crystal; space group; case; experiment; theory; remark; result
Ba2Cu2O3; C2/m; (100) surface plane, t_film = 19.4 Å; -; rVV10; -; ionization energy 3.5 eV
Mg3RhCu2; P-3m1; -; -; PBEsol; -; density of states within about 0.2 eV of the Fermi level 0.391 states/eV per atom
ordered Hf2Ge0.5Si0.5; I422; -; -; PET-OMat-S (machine-learned potential); -; formation energy -0.7 eV per atom
EuPd5; Cmmm; -; -; PBEsol; -; "lattice constant a 5.285 Å; lattice constant b 9.148 Å; lattice constant c 4.385 Å; density 10.72 g/cm³; mean distance to the nearest neighbour 2.719 Å; mean distance from Eu to its 18 nearest neighbours 3.305 Å"
Ba2Fe2OSe2F2; I4/mmm; -; a = 4.195, c = 19.522 Å (293 K, X-ray diffraction); PBEsol; -; "lattice constant a 4.109 Å; lattice constant c 19.50 Å; density 6.033 g/cm³; mean distance to the nearest neighbour 2.432 Å; shortest distance between two atoms 2.055 Å"
Al3GaGe4Se4; Pm; -; -; rVV10; -; "shear modulus (Hill average) 20.43 GPa; Young's modulus (Hill average) 51.61 GPa; highest zone-centre vibration of the computed cell 380.4 cm⁻¹; energy of mixing from GaGeSe and AlGeSe in the R-3m structure -2.114 meV/atom; Poisson's ratio (Hill average) 0.263"
HfTi3Mn2; P4/mmm; (110) surface, 8.5 Å film; -; PBEsol; -; surface energy 2.2 J/m²
Cu5AlP; P4/mmm; point defect Te_P, 1/4 substitution; -; r²SCAN; -; density of states within about 0.4 eV of the Fermi level 0.309 states/eV per atom
CaB2S4; Cc; neutral point defect V_B (3-fold site), 42 atoms/cell; -; r2SCAN+D4; doubtful: the result may have an error that comes from the set-up or the analysis; largest spin moment on one atom 0.274 μB
Y5Pd4In; P4/mmm; (110) surface, 9.9 Å film; -; r2SCAN+SOC; doubtful; density of states within about 0.2 eV of the Fermi level 0.668 states/eV per atom
RuB; P63/mmc; (10-10) surface, 12.3 Å film; -; SG4; -; density of states within about 0.2 eV of the Fermi level 0.428 states/eV per atom
ScIn2CrS6; R3; neutral point defect Cr_Sc, 40-atom simulation cell, with respect to the elemental phases; -; PBEsol; -; formation energy 3.4 eV
Cd6S2Se3Te; P31m; (10-10) surface plane, t_film = 12.9 Å; -; LDA; -; electron affinity 4.7 eV
Co3CuAl3; Cm; -; -; PBEsol; doubtful; "lattice constant a 4.591 Å; lattice constant b 2.656 Å; lattice constant c 14.19 Å; density 6.204 g/cm³; mean distance to the nearest neighbour 2.453 Å; mean distance from Co to its 12 nearest neighbours 2.553 Å"
Sc5Te3; P63/mcm; -; -; SOGGA; -; density of states within about 0.4 eV of the Fermi level 0.840 states/eV per atom
Sr3Pd4Bi2Sb2; P-3m1; neutral Pd vacancy (3-fold site), 44-atom cell; -; rev-vdW-DF2; -; density of states within about 0.4 eV of the Fermi level 0.351 states/eV per atom
La3Zn8GaIn3; P1; near configuration; -; HSE06; -; density of states within about 0.4 eV of the Fermi level 0.336 states/eV per atom
Mn2Hg5; P4/mbm; -; -; r²SCAN; -; magnetic moment 1.2 μB per atom
Ag3InTiSe4; P-43m; -; -; r²SCAN; -; hole mass (harmonic mean over directions) 0.629 m_e
Cd5OS4; I-4m2; -; -; PBEsol; -; "hole mass (harmonic mean over directions) 0.244 m_e; shear modulus (Hill average) 16.53 GPa; Young's modulus (Hill average) 45.86 GPa; elastic constant C11 101.7 GPa; elastic constant C12 48.41 GPa"
Ca4Sn3GeN8; R-3m; neutral point defect V_N (next to 3 Ca and 3 Sn), 32-atom simulation cell, with respect to the elemental phases; -; r²SCAN; -; formation energy 2.9 eV
BaSr2Nb2O8; R3m; -; -; PBEsol; -; electron effective mass 0.43 electron masses
La8As3Se5; R-3m; neutral point defect V_Se (site 1 of 3), 32-atom simulation cell, with respect to the elemental phases; -; LDA; doubtful: it includes the strain energy of another functional's geometry; formation energy 4.8 eV
WMo; Cmme; -; -; r²SCAN; -; volume 16 Å³ per atom